HfZrCN (P2/m, no. 10), -1.5% [001] uniaxial strain, lateral dimensions fixed by MS2 → density of electronic states g(E) within roughly 0.2 eV on either side of the Fermi level 0.239 states/eV per atom
Mg2Zn2SeTe3 (Fmm2, no. 42), uniaxial strain ε = -0.5% along [100] by HSE06@PBE → calculated Eg 2.3 eV
PbSnCSe (P3m1, no. 156) by rev-vdW-DF2 → volume 25 Å³/atom
WC-type TaN, uniaxial strain ε = +2.4% along [1-100] by PBEsol → density of electronic states g(E) within roughly 0.2 eV on either side of the Fermi level 0.030 states/eV per atom, elastic strain energy 10.85 meV/atom, σ_uniaxial (tensile > 0) 13.64 GPa
GaAlO3 (Cm), +1.5% uniaxial strain along [001] by GLLB-SC → calculated Eg 5.7 eV [expt.: GaAlO3 (alloy, R-3c): band gap 6.45 eV (film, XPS energy-loss onset)]
MgZnSe2 (P3m1, no. 156), +1.6% equibiaxial strain in (0001) by PBE (remark: without LO-TO splitting) → highest optical phonon frequency at Γ 274 1/cm
LiScTe2 (R3m, no. 160) by PBEsol → volume 33 Å³/atom
Ti2MoPt (Fm-3m, no. 225) by PBEsol → avg. Fermi velocity vF 3.420 10⁵ m/s